Calculated properties

Cd4Zn4S5Te3 (space group P3m1) | HSE06 | calculated max. energy gap near E_F 0.634 eV | calculated gap between the highest occupied and lowest unoccupied levels 0.634 eV
Ba9Ge4O (space group C2/m) | HSE06 | calculated max. energy gap near E_F 0.428 eV | calculated gap between the highest occupied and lowest unoccupied levels 0.428 eV
ZrSn3S7Se (space group P1), Se_i (q = 0) center, supercell of 24 atoms | HSE06+D3(BJ) | calculated max. energy gap near E_F 0.558 eV | calculated gap between the highest occupied and lowest unoccupied levels 0.558 eV
Mg2MnSe3 (space group Cm), V_Se (q = 0) center (next to 2 Mg and 2 Mn), supercell of 30 atoms | DD-r²SCANH (remark: not the ground state) | calculated max. energy gap near E_F 2.924 eV | calculated gap between the highest occupied and lowest unoccupied levels 2.924 eV | total magnetic moment per cell 25 μ_B | largest local spin magnetic moment μ_spin 4.572 μ_B
wolframite-type GaNbO4, Ta_Nb center, substituted fraction x = 1/8 | GW (G₀W₀@r²SCAN) | calculated max. energy gap near E_F 4.884 eV | calculated gap between the highest occupied and lowest unoccupied levels 4.884 eV
wurtzite InAs, Lu_In center, substituted fraction x = 1/18 | r²SCAN+rVV10 | calculated max. energy gap near E_F 0.403 eV | calculated gap between the highest occupied and lowest unoccupied levels 0.403 eV [experiment: InAs (wurtzite, P63mc): band gap 0.44 eV (nanostructure, 300 K, polarized photocurrent spectroscopy)]
AgCuCdSiS4 (space group I-4), Au_Cd center, substituted fraction x = 1/4 | HSE06 | calculated max. energy gap near E_F 1.717 eV | calculated gap between the highest occupied and lowest unoccupied levels 0.000 eV
Mg3Cd3S4Te2 (space group P3m1), Se_Te center (next to 1 Cd and 3 Mg), substituted fraction x = 1/8 | GW (G₀W₀@r²SCAN) | calculated max. energy gap near E_F 0.980 eV | calculated gap between the highest occupied and lowest unoccupied levels 0.980 eV
SrLa2O4 (space group Fd-3m), Sc_La center, substituted fraction x = 1/8 | HSE12 | calculated max. energy gap near E_F 5.373 eV | calculated gap between the highest occupied and lowest unoccupied levels 5.373 eV
Mg3Zn4S2Se5 (space group R3m) | GAM | calculated max. energy gap near E_F 1.818 eV | calculated gap between the highest occupied and lowest unoccupied levels 1.818 eV
1T-SnSe2, Zr_Sn center, substituted fraction x = 1/9 | r²SCAN+D3(BJ)-ATM | calculated max. energy gap near E_F 0.770 eV | calculated gap between the highest occupied and lowest unoccupied levels 0.770 eV [experiment: undoped SnSe2 (CdI2 type (C6), P-3m1): band gap 1.0 eV (indirect)]
orthorhombic FeSi2, Cd_Si center (site 2 of 2), dopant: Cd, 6.25% | HSE06 (remark: doubtful) | calculated max. energy gap near E_F 0.648 eV | calculated gap between the highest occupied and lowest unoccupied levels 0.648 eV | total magnetic moment per cell 2 μ_B | largest local spin magnetic moment μ_spin 1.909 μ_B [experiment: undoped FeSi2 (β, orthorhombic, Cmce): band gap 0.87 eV (298 K, direct)]
MgZnSiO4 (space group Pmc2_1), Cu_Mg center, substituted fraction x = 1/4 | DD-r²SCANH (remark: doubtful) | calculated max. energy gap near E_F 5.807 eV
CrGaSe3 (space group Cc), Ti_Cr center, substituted fraction x = 1/6 | HSE06 (remark: doubtful) | calculated max. energy gap near E_F 1.266 eV
chalcopyrite CuBSe2 (space group I-42d), Bi_Se center, dopant: Bi, 5% | DD-RSH-CAM (remark: doubtful: a hybrid seldom loses a moment, so this one has probably kept a false state from its start) | calculated max. energy gap near E_F 1.630 eV | calculated gap between the highest occupied and lowest unoccupied levels 0.000 eV | total magnetic moment per cell 0.000 μ_B | largest local spin magnetic moment μ_spin 0.000 μ_B
CaMnCl6, V_Ca (q = 0) center in a sheet, supercell of 32 atoms | HSE06 (remark: doubtful) | calculated max. energy gap near E_F 1.190 eV